Calculated properties

- Heusler Co2MnSn: vdW-DF-cx m_spin(Co) 0.99 μ_B, m_spin(Mn) 3.11 μ_B [experiment: ordered moment 0.75 μB (L2_1, for Co), ordered moment 4 μB (L2_1, for Mn)]
- B1 YbAs: revTPSS m_spin(Yb) 0.00 μ_B [experiment: ordered moment 0.85 μB (rock salt, for Yb, earlier experiment)]
- rock-salt CoO in Fm-3m: revTPSS lattice constant a 4.226 Å [experiment: a = 4.26 Å (rock-salt, high and intermediate temperatures, above 284 K)]
- pyrite-type NiSe2 in Pa-3: r2SCAN meta-GGA cohesive energy (E_c) 3.56 eV/atom
- rhombohedral CsGeCl3, geometry: r2SCAN-rVV10: DD-RSH-CAM with spin-orbit coupling calculated E_gap 3.17 eV
- AlAs: AM05 (remark: without LO-TO splitting) top zone-centre optical mode 351 1/cm [experiment: highest zone-centre phonon 363 cm⁻¹ (zinc blende, Raman)]
- Li2ZnSnSe4 in Pc: BEEF-vdW heat of formation -0.84 eV/atom
- Fe2BP3O12 in P63/m, on the r2SCAN+U structure: r²SCAN with its own U and V calculated E_gap 4.39 eV
- CsBa2SnS4Cl in P21/c: SCAN heat of formation -1.83 eV/atom
- defect chalcopyrite HgGa2S4 in I-4: r²SCAN+D4 heat of formation -0.68 eV/atom
- pyrite-type PtAs2: AM05 elastic stiffness coefficient c33 325 GPa, elastic stiffness coefficient c44 74.3 GPa, elastic stiffness coefficient c66 74.3 GPa
- KCN in Pmmn: PBE+D3 polycrystalline shear modulus G 5.92 GPa, aggregate Young's modulus 15.9 GPa, isotropic Poisson's ratio 0.346
- trirutile-type MgTa2O6: DFT (PBE) V/N 11.7 Å^3/atom [experiment: volume 11.38 Å³/atom (diffraction)]
- orpiment (As2S3) in P21/c: PBE0 heat of formation -0.16 eV/atom [experiment: formation enthalpy -85.8 kJ/mol, or -0.178 eV/atom (α, orpiment, 298.15 K)]
- KOs2O6 in Fd-3m: r²SCAN+D3 (remark: in its own antiferromagnetic order) total magnetic moment per atom 0.00 μ_B/atom
- B2 ScAl in Pm-3m: PET-OMat (a learned potential that was trained on PBE), at its own relaxed structure and not DFT's V/N 19.3 Å^3/atom
- Zn2Mo3O8 in P63mc, on the r2SCAN+U structure: DD-r²SCANH with spin-orbit coupling calculated minimum direct band gap 3.15 eV [experiment: smallest direct gap 1.9 eV (single crystal, photoelectrochemical photocurrent spectrum)]
- antimonselite (Sb2Se3): revPBE+D3 (remark: the highest of several in any direction) LO(Γ) frequency 215 1/cm
- rhombohedral V2O3: r²SCAN0 m_spin(V) 1.50 μ_B [experiment: ordered moment 1.2 μB (for V)]
- YCd4O(BO3)3 in Cm: SCAN V/N 11.8 Å^3/atom [experiment: volume 11.94 Å³/atom (293 K, diffraction)]
- α-Na2B4O7 in P-1: PET-OMATPES (a learned potential that was trained on r²SCAN), at its own relaxed structure and not DFT's heat of formation -2.52 eV/atom [experiment: formation enthalpy -777.7 kcal/mol (298 K, crystalline)]
- Li3NiCoMnO6 in C2: PBE0 (remark: without LO-TO splitting) top zone-centre optical mode 634 1/cm
- orthorhombic Cr7C3: HSE06+D3 lattice constant a 4.728 Å, unit cell dimension b 7.049 Å, c-axis lattice parameter 12.587 Å [experiment: a = 4.526, b = 7.01, c = 12.142 Å (diffraction, on the paper's own axes)]
- α-Ta2C: LAK V/N 14.1 Å^3/atom [experiment: volume 13.77 Å³/atom (293 K, diffraction)]
- Co2FeGa in Fm-3m: vdW-DF-cx lattice constant a 5.651 Å [experiment: a = 5.737 Å (298 K)]
- HoCoO3 in Pnma: HSE06+D3 lattice constant a 5.335 Å, unit cell dimension b 7.266 Å, c-axis lattice parameter 5.060 Å [experiment: a = 5.416, b = 7.375, c = 5.144 Å (diffraction, on the paper's own axes)]
- cubic Y2O3 in Ia-3: HSEsol K_0 157 GPa [experiment: bulk modulus 145 GPa]
- 2H-WSe2 in P63/mmc: DFT-LDA (remark: the highest polar mode's) zone-center TO phonon frequency 308 1/cm
- Nb5Ga3 in I4/mcm: HSE06+D3 V/N 16.0 Å^3/atom [experiment: volume 16.78 Å³/atom (diffraction)]
- Mg2Si in Fm-3m: r²SCAN+D3 (remark: without LO-TO splitting) top zone-centre optical mode 294 1/cm [experiment: highest zone-centre phonon 267 cm⁻¹ (at 300 K)]
- RbBa2P5O15 in Pc: BEEF-vdW lattice constant a 8.890 Å, unit cell dimension b 7.466 Å, c-axis lattice parameter 14.184 Å, angle β between lattice vectors a and c 128.61 deg
- wolframite NiWO4: revPBE high-frequency dielectric constant ε_∞ 7.78